DFT results

* B2 ZrRu (space group Pm-3m, No. 221), pressurized to 20 GPa: PET-OMAD-S (machine-learned potential) volume 15.4 Å³/atom; vs measured: ZrRu (Pm-3m) at ambient pressure: volume = 17.21 Å³/atom (diffraction)
* LaLuO3 (space group P3m1, No. 156): SevenNet-l3i5+D3(BJ) (machine-learned potential) volume 14.4 Å³/atom
* Sc2AlN3 (space group Immm, No. 71): PET-OMAD-S+D3(BJ) (machine-learned potential) volume 10.0 Å³/atom
* Al4SbAs3 (space group P-43m): DFT (PBE) volume 25.2 Å³/atom
* ω-Zr (space group P6/mmm): PET-OMat-S (machine-learned potential) volume 23.2 Å³/atom; vs measured: Zr (Im-3m): volume = 23.72 Å³/atom (diffraction)
* Ga3V3N8 (space group P-6): PET-OMAD-S (machine-learned potential) volume 12.8 Å³/atom
* BAl2N3 (space group P3m1, No. 156): DFT (PBEsol) volume 9.0 Å³/atom
* Heusler VMn2Al (space group Fm-3m): DFT (r2SCAN) (remark: doubtful) volume 13.9 Å³/atom
* IrZr (space group Pm-3m): revPBE volume 18.1 Å³/atom; vs measured: volume = 18.26 Å³/atom (diffraction)
* InGa2P3 (space group I-4m2, No. 119): DFT (PBEsol) volume 21.8 Å³/atom
* GaIn3Sb4 (space group Amm2, No. 38): DFT (r2SCAN) volume 33.7 Å³/atom
* Ag8Cu3Cr2O10 (space group Cm): PBE+U volume 14.8 Å³/atom
* ReO3-type WO3, -0.5% uniaxial deformation along [110]: DFT (PBEsol) volume 13.7 Å³/atom; vs measured: unstrained WO3 (P21/c): volume = 13.22 Å³/atom (diffraction)
* Nb2CN (space group R-3m, No. 166): DFT (PBE) volume 11.1 Å³/atom
* Ba3Ti2SnO9 (space group Cmm2, No. 35), +1.2% uniaxial deformation along [010]: rigid-ion Morse (force field) (remark: doubtful) volume 13.3 Å³/atom
* 2H-CuAlO2 (space group P6_3/mmc, No. 194): SevenNet-0 (machine-learned potential) volume 10.2 Å³/atom; vs measured: volume = 9.99 Å³/atom (diffraction)
* ScInO3 (space group P6_3/mmc, No. 194): PET-MAD-S 1.6 (machine-learned potential) volume 13.0 Å³/atom
* Sn3GeSi2N8 (space group Pm, No. 6), pressurized to 6 GPa: DFT (PBEsol) volume 12.8 Å³/atom
* PNbS4 (space group I-4), -1% biaxial strain in the (001) plane: DFT (r2SCAN) volume 25.6 Å³/atom
* HfS3 (space group P2_1/m, No. 11), biaxial ε_∥ = +4.5%, (001) plane: PBE+D3(BJ) volume 21.1 Å³/atom
* CsK3Hg4Sb4 (space group P2/m, No. 10): DFT (PBE) volume 38.0 Å³/atom
* Rb3K3Au2O2 (space group P-4m2, No. 115), +1.2% uniaxial deformation along [110]: DFT (PBE) volume 33.0 Å³/atom
* Ga3AlB2P6 (space group Cm): DFT (PBE) volume 17.5 Å³/atom
* NbMo3S8 (space group Pmm2, No. 25): GFN1-xTB (tight binding) (remark: doubtful: it relaxed to a cell whose proportions differ from the given one's by over 8%) volume 17.3 Å³/atom